PBEsol run on NiPd2 (Immm) finished: lowest optical phonon at the zone centre (negative if imaginary) = 137.8 cm⁻¹
r²SCAN run on Co2B2O5 (P-1), Al on the Co site (site 2 of 2), 1 in 8 (remark: doubtful: the cell isn't fully relaxed) finished: net spin moment of the cell = 20 μB, largest spin moment on one atom = 2.628 μB
PBEsol run on W2RuNi2Si4 (P3m1) finished: bulk modulus = 197 GPa
r2SCAN+SOC run on Y3La2 (R-3m), (0001) slab, 14.5 Å film finished: density of states within about 0.2 eV of the Fermi level = 1.812 states/eV per atom
LAK run on Zr2HfSeSTe4 (Cm) (remark: doubtful: it includes the strain energy of another functional's geometry) finished: energy of mixing from HfZr2Se2Te4 and HfZr2S2Te4 in the Cm structure = 0.998 meV/atom
PBEsol run on SnCa2Ba (Cmcm), (001) slab, 4.5 Å film finished: surface energy = 0.59 J/m²
r2SCAN+D3(BJ)-ATM run on Al2GaPSb2 (Cm), (010) slab, 10.5 Å film finished: ionization potential = 5.20 eV
r²SCAN run on Cu2CaSrF8 (I-4) finished: lattice constant a = 5.538 Å, lattice constant c = 10.55 Å
PBEsol run on Al7Cu2NiPt2 (Cm), Au on the Cu site (next to 8 Al), 12.5% Au (remark: doubtful: differences from other cells or methods may come from unequal k-meshes, smearings or other settings) finished: lattice constant a = 7.082 Å, lattice constant b = 4.086 Å, lattice constant c = 13.57 Å
HSE06 run on YNi4GaAl2 (R-3m), (11-20) surface, 4.0 Å film (remark: doubtful: it includes the strain energy of another functional's geometry) finished: surface energy = 1.68 J/m²
r²SCAN run on TiSc4O4Se4 (C2/m) finished: shortest distance between two atoms = 1.928 Å
PBEsol run on GeAl2O4 (Ama2), Cd on the Al site, 1 in 12 finished: net spin moment of the cell = 1 μB, largest spin moment on one atom = 0.186 μB
PBEsol run on AlNb4C2 (Cmcm), Sn on the Al site, 1 in 4 (remark: doubtful: it relaxed to a cell whose proportions differ from the given one's by over 8%) finished: substitution energy = 0.72 eV
PBEsol run on Ta4VGe3 (I4/mcm) finished: bulk modulus = 211 GPa
HISS run on CuIr3Hf4 (I4/mmm), Zr on the Hf site, 25% Zr finished: density of states within about 0.4 eV of the Fermi level = 0.379 states/eV per atom
LDA run on Co2TlSe2 (I4/mmm), (101) surface, 3.6 Å film (remark: doubtful: it includes the strain energy of another functional's geometry) finished: surface energy = 0.80 J/m²
PBEsol run on TaHfCN (R-3m), (11-20) slab, 6.3 Å film finished: surface energy = 3.25 J/m²
HSE06 run on MgYAuAg, (110) film, about 7 Å thick, with In for the outermost Ag finished: density of states within about 0.2 eV of the Fermi level = 0.472 states/eV per atom
PET-OMat-S (machine-learned potential) run on Ga2ZnAuSc4 (R-3m), Li on the Zn site, 1 in 4 finished: substitution energy = 0.44 eV
HISS run on InGaSSe (P3m1), sheet, 2 layers (remark: doubtful) finished: electron affinity = 4.23 eV
PBEsol run on Cd3Zn4O7 (Cm), Fe substituting for Zn (site 1 of 4), 1 in 12 (remark: doubtful: the moment doesn't fit the electron count, so bands are partly filled on this k-mesh) finished: net spin moment of the cell = 4.64 μB, largest spin moment on one atom = 3.557 μB
PBEsol run on orthorhombic Cu2GeSe3, As on the Se site (next to 3 Cu and 1 Ge), 1 in 15 (remark: doubtful: it relaxed to a cell whose proportions differ from the given one's by over 8%) finished: density of states within about 0.4 eV of the Fermi level = 0.247 states/eV per atom
r²SCAN run on Mo3Nb2Ta (Amm2), (010) slab, 9.6 Å film finished: surface energy = 3.25 J/m²
vdW-DF2 run on GaAlNAs (Cm) finished: density of states within about 0.4 eV of the Fermi level = 0.073 states/eV per atom
r²SCAN run on MnP-type ZrTe (Pnma) finished: volume = 24.8 Å³ per atom [experimental value: volume 24.20 Å³/atom (293 K, diffraction)]
HSE06 run on MgRhF6 (R-3), Sb substituting for Rh, 1 in 4 (remark: doubtful: it includes the strain energy of another functional's geometry) finished: substitution energy = -3.97 eV
BEEF-vdW run on Pd7ZnSb2As2 (C2/m), Ga substituting for Zn, 1 in 4 finished: density of states within about 0.4 eV of the Fermi level = 0.422 states/eV per atom
AM05 run on SrAsH (R3m), neutral vacant H site, 48-atom cell, from the pure elements (remark: doubtful: it includes the strain energy of another functional's geometry) finished: formation energy = 0.61 eV
r2SCAN+SOC run on AlGaIn4Sb6 (Pmm2), P on the Sb site (site 1 of 6), 1 in 12 (remark: doubtful) finished: density of states within about 0.4 eV of the Fermi level = 0.350 states/eV per atom
PBEsol run on Zn5Zr4Hf (P4/mmm) finished: density of states within about 0.2 eV of the Fermi level = 0.233 states/eV per atom, shear modulus (Hill average) = 53.01 GPa, Young's modulus (Hill average) = 138.7 GPa, elastic constant C11 = 158.5 GPa, elastic constant C12 = 101.1 GPa, elastic constant C13 = 101.5 GPa
HSE06 run on HoNa3Cl6 (P2_1/c), (010) slab, 3.6 Å film finished: largest spin moment on one atom = 3.924 μB
SevenNet-0 (machine-learned potential) run on La3Y2ScTe6 (C2/m), neutral Sc-on-Y antisite, 36-atom cell, from the pure elements finished: formation energy = 0.15 eV